Computed values

When HgAg2GeS2Te2 (space group C2, no. 5) is calculated with LC-ωPBE, the calculated direct band gap is 5.428 eV.

We ran DFT-HSE06 on ilmenite-type VCuO3 (space group R-3, no. 148) and found that its calculated direct band gap is 1.790 eV.

We ran mBJ on HgBeGeS4 (space group I-4, no. 82) (on the lattice of BeHgGeSe4) and found that its calculated direct band gap is 2.230 eV.

When GeS2 (space group I-42d, no. 122) (+2.4% uniaxial strain along [110]) is calculated with vdW-DF-cx, the calculated direct band gap is 2.735 eV.

Experiment gives unstrained MgSiAs2 (I-42d) a band gap of 1.83 eV. We ran DD-RSH-CAM on chalcopyrite MgSiAs2 (space group I-42d, no. 122) (+1.8% shear strain between [001] and [100]) and found that its calculated direct band gap is 1.842 eV.

In the lab, CdBr2 (R-3m) shows a band gap of 4.5 eV. When CdBr2 (space group P3m1, no. 156) is calculated with DFT-HSE06, the calculated direct band gap is 3.837 eV.

When AgHSe (space group Aem2, no. 39) (+2% biaxial strain in the (100) plane) is calculated with SCAN+rVV10, the calculated direct band gap is 1.930 eV.

When Ba4PoTe3 (space group Pm-3m) (+2.4% biaxial strain in the (001) plane, other dimensions held) is calculated with DFT-HSE06, the calculated direct band gap is 2.311 eV.

Measurements on GaSb (F-43m) find a band gap of 0.67 eV. When GaSb (space group P42/mnm, no. 136) is calculated with DFT-r2SCAN, the calculated direct band gap is 0.421 eV.

When BiCdCsBr6 (space group P312, no. 149) is calculated with HISS, the calculated direct band gap is 4.762 eV.

When NaGeAs (space group P63mc, no. 186) is calculated with DFT-HSE06, the calculated direct band gap is 1.177 eV.

When oxide argyrodite Li6PO5Br is calculated with DFT-HSE06, the calculated direct band gap is 7.101 eV.

We ran HISS on Cu2MgSiS3Te (space group Cm) and found that its calculated direct band gap is 2.760 eV.

We ran DFT-r2SCAN on ZnCd4S2Se3 (space group Imm2, no. 44) and found that its calculated direct band gap is 1.248 eV.

When HgCd5Se4Te2 (space group P3m1, no. 156) (+4.5% uniaxial strain along [11-20], other dimensions held) is calculated with M06-2X, the calculated direct band gap is 2.812 eV.

When Ga0.4Al0.6N (alloy, wurtzite, P63mc) is measured, the band gap is 4.72 eV (film, 295 K, optical transmission). We ran revPBE0 on ordered Ga0.4Al0.6N (space group R3m, no. 160) and found that its calculated direct band gap is 4.961 eV.